Computed values

Crystal, Space group, System, Functional, Cell volume per atom [Å³ per atom], observed
Fe3GaAl2, P4/mmm, -3.6% biaxial strain in the (001) plane, GGA-PBEsol, 11.2, -
Bi2S2BrI, Pmm2, -, HSE06+D3, 33.9, -
ZrNiCuSi₂, I4̄m2, uniaxially strained by +2.4% along [100], SOGGA, 13.7, -
Ca₄LaB₃O₁₀, Cm, external pressure of 2.5 GPa, r2SCAN meta-GGA, 12.6, Ca4LaB3O10 (Cm) at ambient pressure: volume 13.01 Å³/atom (diffraction)
Cd₂HgZnSe₄, Cm, under biaxial strain of +1.6% in the (001) plane, r2SCAN meta-GGA, 27.7, -
AgZnAlTe₃, P1, -, DFT-LDA, 28.7, -
AlScIn2N4, R-3m, -, r2SCAN meta-GGA, 11.3, -
Hf₃Nb₅Ru₄, I4/mmm, uniaxially strained by +1% along [001], SevenNet-l3i5 (machine-learned potential), 17.8, -
BaSrW₂O₈, I4̄, -, optPBE-vdW, 16.3, -
cubic K₂LiAlF₆, -, -, r2SCAN meta-GGA, 11.9, volume 12.06 Å³/atom (diffraction)
RbCdClBr₂, P2₁/m, -, r2SCAN meta-GGA, 32.6, -
Sr2CdO3, P-3m1, -, PET-OMAD-S (machine-learned potential), 15.3, -